CuPt3BS5 (P2221, orthorhombic) was studied in DFT (r2SCAN), where its modulus of elasticity in shear equals 44 GPa and its tensile modulus equals 118 GPa. Sn3GeO6 (R3, rhombohedral) was studied in DFT (r2SCAN), where its ρ_calc equals 5.26 g/cm³, its energy above the lowest-energy combination of other phases equals 57 meV atom⁻¹ and its crystal binding energy relative to isolated atoms equals 4.70 eV/atom. Within DFT (r2SCAN), a TlBaPrSc2Se2S4(110) slab (Cc, monoclinic) is found to have a surface energy of 0.5 J m-2. When Mo0.5W0.5Se2 (monolayer, P63/mmc) is measured, the optical gap is 1.65 eV (monolayer, 12 K, photoluminescence). Within DD-RSH-CAM with spin-orbit coupling, WMoSe4 (P-6m2, hexagonal) is found to have a calculated band gap of 1.2 eV. a MoTc4Si3(001) slab (I4/mcm, tetragonal) was studied in DFT (r2SCAN), where its surface energy equals 2.2 J m-2. In experiments on MoS2 (P63/mmc), the thermal conductivity is 50 W/(m K) (multilayer, approximate). molybdenite (moly disulfide) (P63/mmc, hexagonal) was studied in Boltzmann equation in r2SCAN+rVV10, where its r2SCAN BTE coherent share of κ_lat at room temperature equals 0.06 %, its ratio of κL in the most conductive direction to that in the least conductive at room temperature (Boltzmann transport, r²SCAN) equals 23.06, its lattice contribution to the thermal conductivity along the least conducting axis at room temperature, calculated by solving the BTE with the r²SCAN functional equals 4.34 W/(m·K), its average frequency-normalised phonon linewidth at room temperature (Boltzmann transport, r2SCAN) equals 0.19 % and its direction-averaged lattice thermal conductivity κL at room temperature from dispersion-corrected r2SCAN equals 68.2 W/(m·K). Na3AgCu4O8 (C2/m) was studied in r2SCAN+U, where its mean atomic volume equals 12 A^3/atom. Within DFT (r2SCAN), Ti8N7 (P-3m1, trigonal) is found to have a relative width of the superconducting gap distribution on the Fermi surface (r2SCAN functional) of 47 %, a clean-limit coherence length (r2SCAN) of 89 nm, a clean-limit London penetration depth (r2SCAN) of 58 nm, an electron–phonon coupling constant times mean square phonon energy in r2SCAN of 992 meV² and a logarithmic average phonon frequency ω_log in r2SCAN of 34.6 meV. Within DFT (r2SCAN), MnFeSi4 (Cmce, orthorhombic) is found to have a formation energy from the elements of -0.2 eV/atom. Within Boltzmann equation in r2SCAN+rVV10, with Ta's mass set to 92.9, TaNbSiTe4 (P21/c, monoclinic) (temperature: 300, mass of: Ta, mass: 92.9) is found to have a wave-like tunneling fraction of the lattice thermal conductivity at room temperature from the Boltzmann transport equation in r2SCAN with the mass of one element altered of 1.00 %, a four-phonon scattering fraction for heat-carrying modes at room temperature from the Boltzmann transport equation with r2SCAN and an altered atomic mass for one element of 2.0 %, a phonon MFP at 50% κL accumulation at room temperature from the r2SCAN BTE with the atomic mass of one element modified of 115.3 nm, a κph,a (300 K, r2SCAN BTE, modified mass for one atomic species) of 2.85 W/(m·K), a κL along b at room temperature (r2SCAN, phonon BTE, modified mass for one element) of 17.76 W/(m·K) and a c-axis lattice thermal conductivity at room temperature from the Boltzmann transport equation in r2SCAN with the atomic mass of one element altered of 18.47 W/(m·K). Within DFT (r2SCAN), TiSnO4 (Pca21) is found to have a magnetic moment of 0.0 μB per atom. CsCdAlSb2 (Pnma, orthorhombic) was studied in HSE06+D3, where its calculated band gap equals 0.4 eV.